Relaxed structures from a DFT study of Be on Ta's site in Ta3N5 (Cmcm)

They can include metastable forms and reference structures, such as a clean host or a free molecule. Learned potentials proposed many of the starting structures, and made any amorphous part.

A periodic cell (BeN50Ta29, charge -3), relaxed in r2SCAN with forces of up to 0.19 eV/Å left:
80
Lattice="0 -10.2616 0 0 0 10.2984 -9.6807 -5.1308 0" pbc="T T T"
Ta -7.803 -11.663 0.645
Ta -3.872 -11.617 0.629
N -0.014 -7.001 0.575
Ta -9.662 -6.465 0.61
Ta -5.814 -6.508 0.606
N -7.751 -7.131 0.745
N -3.918 -7.118 0.706
Ta -1.899 -6.53 0.708
N -5.814 -12.238 0.78
N -1.933 -1.919 0.77
N -9.478 -14.893 1.205
N -7.772 -9.791 1.229
N -3.879 -9.765 1.23
N -5.814 -4.66 1.224
N -1.931 -4.622 1.227
Be -8.986 -14.096 2.57
N -7.797 -12.831 2.579
Ta -7.772 -8.25 2.574
Ta -3.892 -8.192 2.575
N -9.677 -7.538 2.571
N -5.839 -7.531 2.571
N -2.086 -7.356 2.575
Ta -5.852 -3.114 2.573
Ta -1.947 -3.08 2.572
N -3.87 -2.415 2.572
N -9.489 -14.887 3.94
N -7.768 -9.79 3.916
N -3.878 -9.764 3.917
N -5.81 -4.659 3.923
N -1.932 -4.62 3.921
N -5.811 -12.237 4.364
N -7.753 -7.126 4.392
N -3.923 -7.12 4.437
Ta -1.905 -6.527 4.439
N -1.933 -1.918 4.372
Ta -7.808 -11.671 4.485
Ta -3.874 -11.615 4.519
Ta -9.666 -6.461 4.537
Ta -5.82 -6.505 4.542
N -0.019 -6.992 4.578
Ta -0.002 -8.841 5.702
Ta -7.766 -8.917 5.762
Ta -3.882 -8.875 5.763
Ta -5.803 -3.752 5.754
Ta -1.944 -3.789 5.76
N -7.725 -13.421 5.911
N -5.834 -8.304 5.934
N -1.952 -8.29 5.901
N -3.867 -3.15 5.898
N -0.008 -3.162 5.916
N -7.714 -10.753 6.368
N -3.891 -10.741 6.37
N -5.826 -5.606 6.377
N -2.007 -5.599 6.385
N -0.056 -0.457 6.37
N -5.792 -12.971 7.72
N -9.679 -12.89 7.718
Ta -7.736 -12.275 7.717
Ta -3.861 -12.269 7.723
N -7.765 -7.813 7.727
N -3.884 -7.833 7.722
Ta -5.82 -7.155 7.724
Ta -1.932 -7.122 7.722
N -1.944 -2.675 7.721
Ta -0.017 -1.987 7.723
N -7.709 -10.754 9.075
N -3.884 -10.741 9.073
N -5.822 -5.608 9.064
N -1.996 -5.602 9.062
N -0.057 -0.459 9.072
N -7.725 -13.426 9.526
N -5.831 -8.305 9.514
N -1.949 -8.29 9.544
N -3.87 -3.154 9.546
N -0.013 -3.164 9.529
Ta -7.768 -8.91 9.678
Ta -3.882 -8.875 9.682
Ta -0.001 -8.844 9.742
Ta -5.809 -3.755 9.691
Ta -1.948 -3.789 9.685

A periodic cell (BeN50Ta29, charge -1), relaxed in r2SCAN with forces of up to 0.37 eV/Å left:
80
Lattice="0 -10.2616 0 0 0 10.2984 -9.6807 -5.1308 0" pbc="T T T"
Ta -9.677 -6.823 0.488
Ta -3.87 -11.621 0.622
Ta -5.809 -6.497 0.609
N -5.787 -12.246 0.725
Ta -7.719 -11.681 0.698
N -3.906 -7.125 0.702
Ta -1.967 -6.546 0.7
N -0.009 -7.219 0.815
N -7.729 -7.099 0.78
N -1.952 -1.964 0.773
N -7.729 -9.792 1.22
N -3.87 -9.777 1.217
N -5.814 -4.65 1.215
N -1.964 -4.655 1.216
N -0.007 -8.637 1.29
N -7.628 -12.583 2.58
Ta -7.732 -8.249 2.607
Ta -3.889 -8.222 2.578
N -5.816 -7.531 2.584
N -2.107 -7.381 2.572
Ta -5.813 -3.102 2.583
Ta -1.965 -3.118 2.603
N -3.869 -2.416 2.58
N -0.001 -2.45 2.56
Be -9.541 -13.575 2.95
N -9.622 -14.944 3.884
N -7.743 -9.788 3.919
N -3.871 -9.779 3.921
N -5.805 -4.653 3.925
N -1.919 -4.653 3.92
N -9.676 -12.318 4.299
N -5.784 -12.246 4.433
N -7.751 -7.116 4.389
Ta -1.903 -6.562 4.434
N -1.928 -1.965 4.381
Ta -7.764 -11.686 4.452
Ta -3.865 -11.621 4.535
N -3.901 -7.119 4.451
Ta -9.673 -6.482 4.488
Ta -5.808 -6.497 4.532
Ta -9.678 -14.004 5.678
Ta -7.748 -8.94 5.763
Ta -3.878 -8.88 5.763
Ta -5.8 -3.754 5.766
Ta -1.937 -3.813 5.758
N -7.743 -13.429 5.893
N -5.83 -8.321 5.926
N -1.927 -8.298 5.885
N -3.849 -3.184 5.92
N -0.001 -3.173 5.936
N -7.765 -10.764 6.36
N -3.858 -10.747 6.375
N -5.827 -5.617 6.376
N -1.934 -5.629 6.359
N -0.008 -0.473 6.386
Ta -9.676 -7.123 7.632
N -9.679 -12.96 7.718
N -5.796 -12.957 7.702
Ta -7.731 -12.287 7.707
Ta -3.847 -12.282 7.71
N -7.768 -7.819 7.742
N -3.883 -7.828 7.701
Ta -5.82 -7.155 7.707
Ta -1.931 -7.15 7.703
N -1.915 -2.682 7.748
N -7.76 -10.767 9.065
N -3.861 -10.76 9.07
N -5.832 -5.626 9.064
N -1.922 -5.632 9.057
N -0.001 -0.486 9.248
N -7.721 -13.41 9.508
N -5.811 -8.319 9.517
N -1.966 -8.278 9.501
N -3.88 -3.193 9.52
Ta -0.01 -8.853 9.634
N 0 -3.199 9.581
Ta -7.684 -8.965 9.671
Ta -3.862 -8.899 9.661
Ta -5.832 -3.771 9.669
Ta -2.012 -3.832 9.668

A periodic cell (BeN50Ta29, charge +1), relaxed in r2SCAN with forces of up to 0.92 eV/Å left:
80
Lattice="0 -10.2616 0 0 0 10.2984 -9.6807 -5.1308 0" pbc="T T T"
Ta -0.001 -1.442 0.501
Ta -3.868 -11.62 0.64
Ta -5.81 -6.498 0.633
N -5.808 -12.229 0.741
Ta -7.757 -11.701 0.681
N -3.895 -7.112 0.705
Ta -1.916 -6.593 0.734
N -7.771 -7.081 0.778
N -1.925 -1.951 0.779
N -9.673 -12.477 0.881
N -7.791 -9.803 1.216
N -3.89 -9.772 1.232
N -1.893 -4.675 1.218
N -5.804 -4.643 1.231
N -0.016 -10.159 1.779
N -7.679 -12.602 2.601
Ta -7.766 -8.277 2.567
Ta -3.913 -8.219 2.584
N -5.818 -7.519 2.563
N -2.097 -7.397 2.593
Ta -5.807 -3.1 2.586
Ta -1.945 -3.149 2.562
N -0.005 -2.594 2.621
N -3.883 -2.421 2.563
Be -9.34 -12.969 2.675
N -9.614 -14.676 2.82
N -7.725 -9.8 3.941
N -3.883 -9.769 3.932
N -1.944 -4.671 3.938
N -5.807 -4.638 3.935
N -1.958 -1.953 4.349
N -9.669 -12.417 4.368
N -5.796 -12.237 4.427
N -7.73 -7.091 4.355
Ta -1.931 -6.573 4.44
Ta -7.736 -11.676 4.51
Ta -3.871 -11.616 4.524
N -3.902 -7.118 4.454
Ta -5.808 -6.491 4.533
Ta -0.003 -1.602 4.576
Ta -7.711 -8.928 5.766
Ta -3.891 -8.885 5.766
Ta -5.793 -3.763 5.77
Ta -1.986 -3.816 5.761
N -0.003 -3.097 5.833
N -7.717 -13.41 5.946
Ta -0.007 -8.704 5.942
N -5.828 -8.308 5.939
N -1.958 -8.275 5.921
N -3.86 -3.183 5.927
N -0.003 -0.381 6.142
N -7.762 -10.741 6.398
N -3.857 -10.745 6.371
N -5.827 -5.612 6.379
N -1.93 -5.616 6.395
N -5.768 -12.913 7.739
Ta -7.632 -12.244 7.746
Ta -3.808 -12.248 7.735
N -7.8 -7.788 7.701
N -3.904 -7.796 7.742
Ta -5.853 -7.125 7.736
Ta -2.026 -7.091 7.742
Ta -9.679 -7.04 7.722
N -1.887 -2.654 7.697
N -0.008 -7.834 7.756
N -7.769 -10.762 9.088
N -3.856 -10.742 9.083
N -5.829 -5.606 9.078
N -1.925 -5.635 9.091
N -0.006 -0.411 9.075
N -7.729 -13.425 9.539
N -5.853 -8.306 9.528
N -3.843 -3.18 9.535
N -0.008 -3.139 9.507
Ta -0.01 -8.761 9.62
N -1.948 -8.3 9.562
Ta -7.767 -8.937 9.689
Ta -3.91 -8.883 9.694
Ta -5.78 -3.761 9.697
Ta -1.94 -3.818 9.695

A periodic cell (BeN50Ta29, charge +1, atomic moments summing to 1.4 μB), relaxed in r2SCAN with forces of up to 0.84 eV/Å left:
80
Lattice="0 -10.2616 0 0 0 10.2984 -9.6807 -5.1308 0" pbc="T T T"
Ta -3.877 -11.629 0.635
Ta -5.806 -6.505 0.629
Ta -0.007 -1.559 0.57
N -5.804 -12.244 0.746
Ta -7.756 -11.68 0.684
N -3.9 -7.124 0.71
Ta -1.917 -6.571 0.736
N -7.738 -7.143 0.763
N -1.956 -2 0.771
N -9.671 -12.367 0.874
N -7.771 -9.797 1.228
N -3.877 -9.783 1.239
N -5.819 -4.654 1.239
N -1.906 -4.666 1.225
N -0.013 -9.912 1.364
N -9.667 -14.634 2.547
N -7.677 -12.587 2.605
Ta -7.733 -8.267 2.568
Ta -3.902 -8.225 2.588
N -5.817 -7.538 2.577
N -2.102 -7.38 2.593
Ta -5.823 -3.108 2.59
Ta -1.977 -3.141 2.57
N -0.004 -2.458 2.567
N -3.886 -2.441 2.58
Be -9.334 -12.942 2.691
N -7.742 -9.795 3.945
N -3.877 -9.773 3.937
N -1.916 -4.667 3.94
N -5.813 -4.643 3.943
N -9.667 -12.439 4.365
N -5.798 -12.236 4.432
N -7.731 -7.094 4.362
Ta -1.926 -6.577 4.442
N -1.957 -1.954 4.355
Ta -7.734 -11.678 4.517
Ta -3.871 -11.617 4.536
N -3.9 -7.12 4.458
Ta -5.806 -6.492 4.546
Ta -0.002 -1.636 4.612
Ta -7.707 -8.939 5.776
Ta -3.884 -8.884 5.775
Ta -5.799 -3.763 5.78
Ta -1.989 -3.828 5.774
N -0.003 -3.118 5.849
N -7.717 -13.41 5.948
N -5.826 -8.314 5.945
N -1.956 -8.275 5.923
N -3.862 -3.188 5.933
Ta -0.006 -8.698 5.976
N 0 -0.381 6.136
N -7.772 -10.747 6.404
N -3.86 -10.748 6.378
N -5.821 -5.615 6.386
N -1.927 -5.624 6.399
N -5.78 -12.923 7.745
Ta -3.818 -12.255 7.738
N -7.797 -7.786 7.715
N -3.892 -7.805 7.744
Ta -5.842 -7.133 7.739
N -1.887 -2.653 7.708
Ta -7.653 -12.257 7.766
N -0.006 -7.849 7.777
Ta -2.008 -7.105 7.758
Ta -9.678 -7.024 7.762
N -7.748 -10.761 9.093
N -3.848 -10.751 9.089
N -5.838 -5.616 9.085
N -1.943 -5.632 9.091
N -0.004 -0.452 9.129
N -5.829 -8.324 9.517
N -3.862 -3.196 9.527
N -0.007 -3.136 9.519
N -7.746 -13.428 9.55
N -1.933 -8.293 9.569
Ta -7.731 -8.928 9.688
Ta -3.884 -8.889 9.704
Ta -0.009 -8.809 9.75
Ta -5.802 -3.768 9.706
Ta -1.969 -3.815 9.692

A periodic cell (BeN50Ta29, charge +3), relaxed in r2SCAN with forces of up to 0.31 eV/Å left:
80
Lattice="0 -10.2616 0 0 0 10.2984 -9.6807 -5.1308 0" pbc="T T T"
Ta -1.894 -6.416 0.449
Ta -9.643 -6.729 0.497
Ta -3.934 -11.672 0.62
Ta -5.769 -6.47 0.6
Ta -7.852 -11.701 0.731
N -0.087 -7.226 0.682
N -1.968 -1.964 0.74
N -5.857 -12.248 0.767
N -7.697 -7.021 0.806
N -3.74 -7.096 0.95
N -7.858 -9.781 1.23
N -4.027 -9.814 1.185
N -5.782 -4.648 1.233
N -1.872 -4.629 1.206
N -0.956 -9.896 1.724
N -1.768 -9.227 2.104
N -7.735 -12.705 2.602
Ta -7.829 -8.265 2.593
Ta -4.115 -8.299 2.555
N -5.877 -7.668 2.583
Ta -5.833 -3.111 2.586
Ta -1.955 -3.096 2.589
N -3.871 -2.406 2.579
N -0.017 -2.351 2.573
Be -9.082 -13.402 3.229
N -9.388 -14.864 3.943
N -3.86 -9.784 3.93
N -7.779 -9.741 3.949
N -5.798 -4.632 3.936
N -1.881 -4.597 3.932
N -3.735 -7.062 4.168
N -0.042 -7.109 4.269
N -5.816 -12.204 4.398
N -7.697 -7.06 4.384
N -1.91 -1.931 4.394
Ta -7.743 -11.589 4.533
Ta -3.868 -11.632 4.514
Ta -5.76 -6.468 4.549
Ta -9.606 -6.433 4.505
Ta -1.87 -6.41 4.653
Ta -9.654 -13.973 5.73
Ta -3.849 -8.909 5.743
Ta -7.706 -8.84 5.783
Ta -5.806 -3.718 5.76
Ta -1.91 -3.639 5.75
N -7.736 -13.363 5.92
N -9.642 -8.193 5.935
N -5.767 -8.25 5.871
N -1.928 -8.248 5.923
N -3.855 -3.123 5.907
N -7.729 -10.693 6.379
N -3.866 -10.717 6.376
N -5.752 -5.588 6.364
N -1.902 -5.544 6.378
N -0.039 -0.405 6.412
N -9.67 -12.889 7.715
N -5.792 -12.932 7.727
Ta -7.663 -12.2 7.718
Ta -3.85 -12.246 7.707
N -7.729 -7.778 7.742
N -3.899 -7.805 7.701
Ta -9.64 -7.053 7.667
Ta -5.793 -7.096 7.72
Ta -2.019 -7.129 7.687
N -1.895 -2.655 7.745
N -1.975 -5.55 9.018
N -7.703 -10.737 9.097
N -3.865 -10.744 9.054
N -5.752 -5.6 9.088
N -9.66 -5.494 9.289
Ta -0.011 -8.669 9.447
N -7.738 -13.398 9.547
N -1.994 -8.27 9.453
N -3.889 -3.14 9.531
N -5.784 -8.264 9.569
N -9.648 -8.225 9.577
Ta -7.675 -8.935 9.69
Ta -3.887 -8.932 9.664
Ta -5.828 -3.732 9.699
Ta -1.991 -3.681 9.675

A periodic cell (BeN50Ta29, atomic moments summing to 0.7 μB), relaxed in r2SCAN with forces of up to 0.22 eV/Å left:
80
Lattice="0 -10.2616 0 0 0 10.2984 -9.6807 -5.1308 0" pbc="T T T"
Ta -0.002 -1.683 0.479
Ta -3.868 -11.626 0.639
Ta -5.822 -6.506 0.612
Ta -7.7 -11.686 0.699
N -3.919 -7.126 0.684
Ta -2.009 -6.547 0.711
N -5.802 -12.236 0.756
N -0.017 -7.265 0.781
N -7.737 -7.114 0.775
N -1.951 -1.955 0.781
N -7.72 -9.805 1.228
N -3.868 -9.775 1.219
N -5.814 -4.66 1.22
N -1.99 -4.655 1.216
N -0.029 -8.542 1.346
N -7.688 -12.701 2.59
Ta -7.738 -8.261 2.61
Ta -3.9 -8.223 2.582
N -9.677 -7.58 2.561
N -5.819 -7.535 2.582
N -2.121 -7.361 2.558
Ta -5.816 -3.133 2.602
Ta -1.964 -3.118 2.608
N -3.874 -2.423 2.581
Be -9.223 -13.529 2.996
N -9.49 -14.94 3.876
N -7.742 -9.795 3.929
N -3.874 -9.778 3.921
N -5.796 -4.664 3.935
N -1.908 -4.654 3.923
N -9.661 -12.302 4.32
N -5.795 -12.248 4.416
N -7.744 -7.139 4.399
N -3.898 -7.125 4.45
Ta -1.889 -6.567 4.428
N -1.929 -1.956 4.375
Ta -7.753 -11.667 4.499
Ta -3.864 -11.621 4.534
Ta -9.658 -6.481 4.477
Ta -5.8 -6.512 4.544
Ta -9.666 -14.012 5.657
Ta -7.749 -8.921 5.773
Ta -3.868 -8.885 5.759
Ta -5.798 -3.765 5.77
Ta -1.94 -3.808 5.754
N -7.737 -13.433 5.916
N -5.825 -8.321 5.937
N -1.921 -8.299 5.879
N -3.856 -3.18 5.921
N -0.004 -3.169 5.93
N -7.75 -10.765 6.373
N -3.858 -10.749 6.376
N -5.83 -5.622 6.383
N -1.943 -5.63 6.358
N -0.045 -0.474 6.374
Ta -0.01 -1.986 7.629
N -5.8 -12.959 7.724
Ta -7.708 -12.284 7.715
Ta -3.845 -12.278 7.715
N -7.776 -7.825 7.744
N -3.878 -7.826 7.713
N 0.001 -7.839 7.705
Ta -5.828 -7.16 7.71
Ta -1.958 -7.133 7.691
N -1.921 -2.681 7.748
N -7.786 -10.785 9.09
N -3.872 -10.765 9.078
N -5.835 -5.629 9.068
N -1.919 -5.637 9.058
N -0.002 -0.479 9.233
N -7.739 -13.439 9.541
Ta -0.022 -8.82 9.5
N -5.822 -8.33 9.512
N -1.956 -8.298 9.526
N -3.884 -3.189 9.535
N -0.009 -3.196 9.583
Ta -7.7 -8.966 9.675
Ta -3.88 -8.909 9.662
Ta -5.819 -3.787 9.678
Ta -2.012 -3.838 9.67

A periodic cell (BeN50Ta29, charge +2, atomic moments summing to 0.7 μB), relaxed in r2SCAN with forces of up to 0.29 eV/Å left:
80
Lattice="0 -10.2616 0 0 0 10.2984 -9.6807 -5.1308 0" pbc="T T T"
Ta -0.002 -1.661 0.529
Ta -3.877 -11.624 0.641
Ta -5.796 -6.501 0.634
Ta -7.745 -11.68 0.681
N -3.888 -7.122 0.721
Ta -1.917 -6.574 0.74
N -9.667 -12.402 0.843
N -5.804 -12.238 0.751
N -7.734 -7.106 0.779
N -1.953 -1.974 0.785
N -7.764 -9.791 1.22
N -3.875 -9.779 1.241
N -1.905 -4.665 1.222
N -5.816 -4.649 1.238
N -0.035 -9.935 1.538
N -9.638 -14.641 2.633
N -7.697 -12.6 2.599
Ta -7.724 -8.268 2.58
Ta -3.893 -8.226 2.59
N -5.809 -7.538 2.58
N -2.064 -7.413 2.596
Ta -5.824 -3.105 2.59
Ta -1.98 -3.144 2.58
N 0 -2.47 2.571
N -3.886 -2.443 2.58
Be -9.368 -12.866 2.665
N -7.741 -9.793 3.946
N -3.874 -9.771 3.939
N -1.917 -4.665 3.943
N -5.811 -4.638 3.941
N -9.666 -12.433 4.376
N -5.799 -12.234 4.426
N -7.726 -7.084 4.359
Ta -1.93 -6.573 4.447
N -1.955 -1.947 4.351
Ta -7.73 -11.676 4.518
Ta -3.871 -11.615 4.532
N -3.893 -7.116 4.452
Ta -5.801 -6.487 4.541
Ta 0.001 -1.638 4.601
Ta -7.705 -8.93 5.776
Ta -3.887 -8.883 5.773
Ta -5.789 -3.761 5.777
Ta -1.984 -3.819 5.773
N -0.001 -3.105 5.841
N -5.828 -8.306 5.946
N -1.954 -8.277 5.927
N -3.853 -3.183 5.934
N -7.712 -13.409 5.952
Ta -0.002 -8.686 5.969
N 0.001 -0.375 6.143
N -7.765 -10.741 6.4
N -3.857 -10.743 6.376
N -5.817 -5.61 6.385
N -1.926 -5.619 6.397
N -5.762 -12.911 7.741
Ta -3.804 -12.239 7.736
N -7.813 -7.768 7.718
N -3.901 -7.795 7.743
Ta -5.846 -7.117 7.737
Ta -2.031 -7.09 7.747
Ta -9.674 -6.969 7.728
N -1.865 -2.637 7.714
Ta -7.621 -12.244 7.752
N -0.004 -7.823 7.775
N -7.741 -10.757 9.087
N -3.855 -10.747 9.092
N -5.819 -5.611 9.088
N -1.944 -5.633 9.093
N -9.676 -5.568 9.191
N -7.729 -13.427 9.543
N -5.83 -8.312 9.521
N -3.856 -3.188 9.53
N -0.003 -3.146 9.531
Ta -0.007 -8.748 9.624
N -1.942 -8.3 9.568
Ta -7.715 -8.938 9.681
Ta -3.891 -8.888 9.706
Ta -5.792 -3.765 9.706
Ta -1.981 -3.822 9.687

A periodic cell (BeN50Ta29, charge -3), relaxed in r2SCAN with forces of up to 0.18 eV/Å left:
80
Lattice="0 -10.2616 0 0 0 10.2984 -9.6807 -5.1308 0" pbc="T T T"
Ta -7.732 -11.618 0.612
Ta -3.847 -11.628 0.625
Ta -9.653 -6.475 0.617
Ta -5.793 -6.493 0.619
Ta -1.912 -6.499 0.615
N -9.67 -12.204 0.76
N -5.789 -12.217 0.767
N -7.729 -7.087 0.766
N -3.868 -7.096 0.76
N -1.913 -1.949 0.768
N -9.644 -14.899 1.238
N -7.75 -9.766 1.235
N -3.886 -9.772 1.227
N -5.779 -4.644 1.232
N -1.925 -4.645 1.232
N -7.72 -12.729 2.575
Ta -0.014 -8.257 2.645
Ta -7.748 -8.248 2.599
Ta -3.882 -8.24 2.583
N -9.668 -7.569 2.58
N -1.953 -7.578 2.566
N -5.805 -7.548 2.577
Ta -5.808 -3.105 2.583
Ta -1.925 -3.11 2.584
N -3.849 -2.412 2.563
N -7.671 -9.76 3.945
N -3.848 -9.774 3.926
N -5.777 -4.636 3.927
N -1.974 -4.644 3.929
N -0.165 -9.718 3.976
N -9.673 -12.023 4.223
N -5.778 -12.22 4.369
N -3.868 -7.103 4.396
N -7.742 -7.04 4.389
N -1.931 -1.981 4.382
Ta -3.854 -11.626 4.537
Ta -1.888 -6.519 4.545
Ta 0 -1.287 4.549
Ta -7.776 -11.69 4.584
Ta -5.797 -6.475 4.551
Be -0.59 -9.344 5.6
Ta -7.731 -8.888 5.748
Ta -3.819 -8.87 5.778
Ta -1.924 -3.76 5.752
Ta -5.841 -3.707 5.781
N -7.705 -13.327 5.908
N -9.668 -8.311 5.905
N -5.789 -8.279 5.918
N -1.873 -8.305 5.906
N -3.859 -3.143 5.916
N -7.754 -10.71 6.404
N -3.843 -10.735 6.378
N -5.823 -5.591 6.381
N -1.93 -5.614 6.379
N -0.21 -0.484 6.363
N -5.768 -12.972 7.747
Ta -7.768 -12.307 7.665
Ta -3.846 -12.279 7.724
N -7.741 -7.776 7.728
N -3.859 -7.844 7.724
Ta -1.855 -7.171 7.698
Ta -5.798 -7.14 7.714
N -1.923 -2.703 7.73
Ta -0.007 -1.934 7.663
N -9.663 -12.803 7.912
N -7.697 -10.733 9.087
N -3.859 -10.734 9.073
N -9.641 -5.586 9.085
N -5.772 -5.601 9.074
N -1.939 -5.609 9.079
N -9.67 -8.283 9.547
N -5.807 -8.276 9.536
N -7.702 -13.42 9.56
N -1.941 -8.301 9.559
N -3.841 -3.144 9.56
Ta -9.659 -13.978 9.673
Ta -7.756 -8.886 9.669
Ta -3.873 -8.877 9.67
Ta -1.907 -3.763 9.676
Ta -5.788 -3.748 9.68

A periodic cell (BeN50Ta29, charge -1), relaxed in r2SCAN with forces of up to 0.29 eV/Å left:
80
Lattice="0 -10.2616 0 0 0 10.2984 -9.6807 -5.1308 0" pbc="T T T"
Ta -7.715 -11.652 0.623
Ta -3.852 -11.631 0.632
Ta -5.824 -6.507 0.632
Ta -1.956 -6.511 0.595
Ta -0.004 -1.449 0.649
N -0.004 -7.219 0.722
N -3.885 -7.099 0.748
N -5.796 -12.226 0.758
N -7.739 -7.135 0.775
N -1.955 -2.01 0.766
N -7.758 -9.806 1.23
N -3.871 -9.777 1.231
N -1.932 -4.674 1.22
N -5.808 -4.646 1.234
N -0.005 -10.032 1.745
N -0.015 -2.578 2.55
N -7.728 -12.646 2.567
Ta -7.775 -8.278 2.595
Ta -3.9 -8.231 2.581
Ta -0.024 -8.129 2.613
N -5.818 -7.56 2.572
N -1.968 -7.527 2.572
Ta -5.812 -3.097 2.599
Ta -1.946 -3.147 2.598
N -3.886 -2.418 2.587
N -9.676 -15.169 3.207
N -3.888 -9.774 3.919
N -1.974 -4.652 3.949
N -5.816 -4.643 3.925
N -7.742 -9.795 3.954
N -0.002 -7.044 4.323
N -5.815 -12.244 4.416
N -7.759 -7.086 4.367
N -3.897 -7.094 4.379
N -1.929 -1.939 4.383
Ta -3.861 -11.617 4.541
Ta -5.827 -6.494 4.534
Ta -7.782 -11.677 4.574
Ta -1.915 -6.564 4.582
Ta -9.673 -6.393 4.58
Ta -1.933 -3.753 5.74
Ta -7.751 -8.884 5.757
Ta -3.853 -8.858 5.758
Ta -5.829 -3.751 5.77
N -5.827 -8.279 5.922
N -9.679 -8.189 5.891
N -1.985 -8.219 5.913
N -3.856 -3.165 5.928
N -7.764 -13.445 5.956
N -9.586 -5.497 6.305
N -7.74 -10.73 6.399
N -3.847 -10.727 6.375
N -5.827 -5.603 6.378
N -1.892 -5.589 6.404
Be -9.2 -14.15 6.458
Ta -1.961 -7.192 7.633
N -9.646 -13.071 7.749
N -5.777 -12.918 7.725
Ta -7.661 -12.267 7.711
Ta -3.82 -12.254 7.719
N -7.771 -7.801 7.737
N -3.896 -7.806 7.748
Ta -5.824 -7.139 7.724
Ta -9.658 -7.029 7.691
N -1.888 -2.633 7.733
N -7.754 -10.749 9.08
N -3.87 -10.741 9.081
N -5.813 -5.613 9.079
N -1.919 -5.629 9.067
N -9.673 -5.559 9.216
N -7.705 -13.431 9.548
Ta -0.002 -8.768 9.528
N -5.829 -8.298 9.535
N -1.956 -8.308 9.518
N -3.854 -3.17 9.523
N 0.001 -3.136 9.536
Ta -7.764 -8.899 9.689
Ta -3.892 -8.889 9.684
Ta -5.785 -3.769 9.697
Ta -1.929 -3.783 9.668

A periodic cell (BeN50Ta29, charge +1), relaxed in r2SCAN with forces of up to 1.24 eV/Å left:
80
Lattice="0 -10.2616 0 0 0 10.2984 -9.6807 -5.1308 0" pbc="T T T"
Ta -7.708 -11.66 0.596
Ta -3.864 -11.64 0.633
Ta -5.808 -6.511 0.636
Ta -1.962 -6.528 0.608
N -9.679 -12.246 0.718
Ta -9.674 -6.484 0.677
N -5.801 -12.256 0.77
N -7.753 -7.115 0.771
N -3.877 -7.122 0.767
N -1.927 -1.981 0.774
N -7.711 -9.818 1.244
N -3.847 -9.796 1.239
N -0.002 -9.775 1.246
N -5.832 -4.665 1.237
N -1.976 -4.682 1.245
Ta -0.006 -8.157 2.497
N -7.752 -12.69 2.581
Ta -7.692 -8.312 2.568
Ta -3.874 -8.262 2.59
N -9.679 -7.606 2.551
N -5.797 -7.611 2.572
N -1.93 -7.548 2.573
Ta -2.001 -3.174 2.568
Ta -5.828 -3.134 2.592
N -3.884 -2.474 2.583
N -9.668 -15.003 3.927
N -3.857 -9.79 3.936
N -5.825 -4.663 3.934
N -7.767 -9.793 3.964
N -1.898 -4.653 3.962
N -5.814 -12.239 4.392
N -0.005 -7.2 4.415
N -7.724 -7.106 4.368
N -3.864 -7.106 4.385
Ta -9.676 -6.727 4.401
N -1.948 -1.964 4.373
Ta -7.772 -11.693 4.58
Ta -3.887 -11.637 4.552
Ta -5.787 -6.505 4.564
Ta -1.906 -6.547 4.569
N -9.676 -14.994 5.204
Ta -7.723 -8.898 5.777
Ta -3.819 -8.891 5.782
Ta -5.852 -3.755 5.784
Ta -1.952 -3.763 5.782
N -7.729 -13.385 5.93
N -5.81 -8.307 5.927
N -1.937 -8.255 5.93
Be -0.074 -8.313 5.949
N -3.858 -3.175 5.923
N -9.672 -8.107 5.971
N -3.85 -10.757 6.385
N -7.8 -10.732 6.407
N -5.821 -5.627 6.387
N -1.893 -5.597 6.404
N -5.792 -12.979 7.741
Ta -7.729 -12.32 7.683
Ta -3.872 -12.287 7.734
N -3.878 -7.846 7.748
N -0.004 -7.85 7.716
Ta -5.794 -7.16 7.736
Ta -1.942 -7.176 7.701
N -7.725 -7.85 7.781
N -1.946 -2.709 7.774
Ta -9.672 -7.307 7.963
N -9.679 -5.65 9.006
N -7.679 -10.764 9.082
N -3.869 -10.764 9.092
N -5.809 -5.635 9.091
N -1.991 -5.629 9.083
N -7.747 -13.439 9.534
N -1.931 -8.305 9.541
Ta -0.003 -8.871 9.586
N -9.679 -8.385 9.572
N -5.786 -8.315 9.567
N -3.89 -3.182 9.564
Ta -7.671 -8.938 9.695
Ta -3.863 -8.91 9.69
Ta -5.822 -3.783 9.687
Ta -2.012 -3.806 9.7
